DFT results

rhombohedral Bi2Se3 (R-3m), +1.2% uniaxial strain along [11-20] by LDA → V/N 27.4 Å^3/atom [expt.: unstrained Bi2Se3 (R-3m): volume = 28.38 Å³/atom (diffraction)]
TlRb2PO4 (I-42m) by r2SCAN → V/N 19.6 Å^3/atom
Al6AgCuNb4 (C2/m) by MACE-MPA-0 (machine-learned potential) → V/N 16.0 Å^3/atom
ZnSb2 (Immm) by HSE06 → V/N 24.7 Å^3/atom
TaMoRu3Pt3 (P-6m2) by r2SCAN+D3(BJ) → V/N 14.5 Å^3/atom
AlCs2Br5 (P4/mmm) by PBEsol → V/N 37.1 Å^3/atom
GaPtTi6 (Pm-3) by MS-B86bl → V/N 16.1 Å^3/atom
AlAgAu5 (P4/mmm) by PBEsol → V/N 17.4 Å^3/atom
TiHfN (Cmmm) by PET-MAD-S 1.6 (machine-learned potential) → V/N 13.8 Å^3/atom
GaInSSe2 (Cc) by PBEsol → V/N 25.5 Å^3/atom
CuLa (Cmcm) by PBEsol → V/N 23.6 Å^3/atom
MnTi7Ge4 (C2/m), (001) plane strained biaxially by +0.8% by HSE06 → V/N 15.5 Å^3/atom
Mo4GeSn3 (P-6m2) by r2SCAN+rVV10 → V/N 17.9 Å^3/atom
ZnCoRhNb (I-4m2), at a pressure of 20 GPa by HSE06 → V/N 12.6 Å^3/atom
CdAuCuGeS3Te (P1) by r2SCAN+D3(BJ) → V/N 22.6 Å^3/atom
MnO (R3m) by PET-OMat-S (machine-learned potential) (remark: doubtful: it relaxed to a cell whose proportions differ from the given one's by over 8%) → V/N 14.3 Å^3/atom [expt.: MnO (Fm-3m): volume = 10.99 Å³/atom (diffraction)]